At the RPBE level, Ba3ZnSb2O9 in P63/mmc shows an optical permittivity ε_opt of 4.33. At the revPBE+D3 level, B2 TmAu shows a mean atomic volume of 21.3 Å³ per atom. In the lab, it shows a volume of 21.73 Å³/atom (diffraction). According to r2SCAN+rVV10, demicheleite-(I) (bismuth sulfoiodide) has a formation energy per atom of -0.50 eV/atom. In experiments on it, the formation enthalpy is -120 kJ/mol, or -0.42 eV per atom (at 298 K, by electromotive force measurements). At the r2SCAN+rVV10 level, LaAu in Pnma shows a mean atomic volume of 27.1 Å³ per atom.